First-principles data

- K2PbGeO4 (C2): SevenNet-0+D3(BJ) (machine-learned potential) (remark: without LO-TO splitting) highest phonon wavenumber at q = 0 (without LO–TO splitting) 666 cm^-1
- ScAlTa2O8 (Imm2): SevenNet-0 (machine-learned potential) (remark: without LO-TO splitting) highest phonon wavenumber at q = 0 (without LO–TO splitting) 812 cm^-1
- trigonal GaInN2 (P3m1), +2% biaxial strain in the (0001) plane: DFT (PBE) (remark: without LO-TO splitting) highest phonon wavenumber at q = 0 (without LO–TO splitting) 602 cm^-1
- Y2O3 (R-3c): DFT-LDA (remark: without LO-TO splitting) highest phonon wavenumber at q = 0 (without LO–TO splitting) 597 cm^-1 [experiment: Y2O3 (Ia-3): highest zone-centre phonon = 592 cm⁻¹ (powder, Raman)]
- α-sodium cobalt oxide, +3% uniaxial strain along [1-100], other dimensions held: DFT (PBEsol) (remark: without LO-TO splitting) highest phonon wavenumber at q = 0 (without LO–TO splitting) 560 cm^-1 [experiment: unstrained NaCoO2 (alpha, three-layer hexagonal cell, R-3m): highest zone-centre phonon = 586.4 cm⁻¹ (powder, 300 K, Raman)]
- tetragonal Zn2Ni5Fe3 (P4/mmm): PET-OMat-S (machine-learned potential) (remark: without LO-TO splitting) highest phonon wavenumber at q = 0 (without LO–TO splitting) 279 cm^-1
- In2AlP2As (P3m1): r2SCAN meta-GGA (remark: without LO-TO splitting) highest phonon wavenumber at q = 0 (without LO–TO splitting) 380 cm^-1
- rhombohedral AlInPAs (R3m), +3% biaxial strain in the (0001) plane, other dimensions held: PET-OMat-S (machine-learned potential) (remark: without LO-TO splitting) highest phonon wavenumber at q = 0 (without LO–TO splitting) 335 cm^-1
- orthorhombic AuAgTe (Cmcm): DFT (PBEsol) (remark: without LO-TO splitting) highest phonon wavenumber at q = 0 (without LO–TO splitting) 191 cm^-1
- cubic Os4Cu3CaO12 (Im-3): MACE-MPA-0 (machine-learned potential) (remark: without LO-TO splitting) highest phonon wavenumber at q = 0 (without LO–TO splitting) 549 cm^-1
- trigonal Al2SrSi2 (P-3m1), -1% uniaxial strain along [0001]: CHGNet 0.3.0 (machine-learned potential) (remark: without LO-TO splitting) highest phonon wavenumber at q = 0 (without LO–TO splitting) 208 cm^-1
- monoclinic MgSiO3 (magnesium metasilicate) (Cm): rigid-ion Morse (force field) (remark: without LO-TO splitting) highest phonon wavenumber at q = 0 (without LO–TO splitting) 964 cm^-1 [experiment: MgSiO3 (R-3): highest zone-centre phonon = 802 cm⁻¹ (powder, 293 K, Raman spectroscopy)]
- C1b MnNiSb: DFT (PBEsol) (remark: without LO-TO splitting) highest phonon wavenumber at q = 0 (without LO–TO splitting) 242 cm^-1
- MnFePd3Co3 (P2/m): MACE-MPA-0 (machine-learned potential) (remark: without LO-TO splitting) highest phonon wavenumber at q = 0 (without LO–TO splitting) 226 cm^-1
- monoclinic Zn2CdSnO4 (Pm): MACE-MPA-0 (machine-learned potential) (remark: without LO-TO splitting) highest phonon wavenumber at q = 0 (without LO–TO splitting) 514 cm^-1
- Sr2RuNbO6 (I4/m): MACE-MPA-0 (machine-learned potential) (remark: without LO-TO splitting) highest phonon wavenumber at q = 0 (without LO–TO splitting) 683 cm^-1